DFT-PBEsol gives Cd4TeSe2S in P-42m a bulk modulus B of 51 GPa. SevenNet-l3i5 (machine-learned potential) predicts that GeZrO₄ in Pmn2₁ has a bulk modulus B of 199 GPa. Experiment gives GeZrO4 (I41/a) a bulk modulus of 238 GPa (high-pressure angle-dispersive powder X-ray diffraction). DFT-PBEsol predicts that δ-HfN has a bulk modulus B of 294 GPa. In the lab, it shows a bulk modulus of 306 GPa (rock salt, from single-crystal elastic constants). DFT-PBE predicts that rock salt InN has a bulk modulus B of 155 GPa. In experiments on it, the bulk modulus is 170 GPa. PET-MAD-S 1.6 (machine-learned potential) gives CaBe2N2 in P-3m1 a bulk modulus B of 158 GPa. PW91 predicts that AuCu3-type In₃Y has a bulk modulus B of 54 GPa. DFT-PBEsol gives YAgCs₂Cl₆ in P4/mmm a bulk modulus B of 22 GPa. MACE-MPA-0 (machine-learned potential) gives CuHgSTe in P4̄m2 a bulk modulus B of 47 GPa. DFT (LDA) gives Al₂AsSb in R3m a bulk modulus B of 63 GPa. DFT-PBEsol gives CoVSi in F4̄3m a bulk modulus B of 209 GPa. SevenNet-l3i5 (machine-learned potential) predicts that rock salt ScN in Fm3̄m has a bulk modulus B of 199 GPa. In experiments on it, the bulk modulus is 221 GPa (powder, synchrotron XRD in a diamond anvil cell to 53.9 GPa). MACE-MPA-0 (machine-learned potential) predicts that IrO₂ in Pa3̄ has a bulk modulus B of 262 GPa. PET-OMAD-S (machine-learned potential) predicts that Bi₄Sb in I4/mmm has a bulk modulus B of 59 GPa. DFT (LDA) gives tungstenite (WS₂) in P6₃/mmc a bulk modulus B of 68 GPa. In experiments on it, the bulk modulus is 61 GPa. AM05 gives rock salt NbC in Fm3̄m a bulk modulus B of 323 GPa. When it is measured, the bulk modulus is 300 GPa (room-temperature experiment of Brown et al. 1966). MACE-MPA-0 (machine-learned potential) predicts that TiVHfO₆ in P3m1 has a bulk modulus B of 244 GPa. MACE-MPA-0 (machine-learned potential) predicts that normal spinel SnZn₂O₄ in Fd3̄m has a bulk modulus B of 153 GPa. Experimentally, it has a bulk modulus of 150 GPa (inverse cubic spinel, 300 K, high-pressure synchrotron powder XRD). PET-OMat-S (machine-learned potential) gives Co₆MoTa in P4/mmm a bulk modulus B of 226 GPa. DFT-PBE gives hcp Al a bulk modulus B of 75 GPa. When Al (fcc, Fm-3m) is measured, the bulk modulus is 72.2 GPa (298 K). PET-MAD-S 1.6 (machine-learned potential) predicts that Pb8SeTe7 in C2/m has a bulk modulus B of 39 GPa. MACE-MPA-0 (machine-learned potential) gives MoZrN₂ in P3̄m1 a bulk modulus B of 274 GPa. SevenNet-0 (machine-learned potential) gives InSc₃Y₂N₆ in Cm a bulk modulus B of 175 GPa. PET-MAD-S 1.6+D3(BJ) (machine-learned potential) gives P-AuBr a bulk modulus B of 21 GPa. SevenNet-l3i5 (machine-learned potential) predicts that ZnGe₂O₅ in Cmcm has a bulk modulus B of 166 GPa.